Computed values

Within PBEsol, rhombohedral GeSe (R3m, no. 160) is found to have a volume of 22 Å³ per atom. Experimentally, GeSe (Pnma) has a volume of 22.57 Å³/atom (diffraction). W₂TaN₃ (P-62m, no. 189) was studied in AM05, where its volume equals 10 Å³ per atom.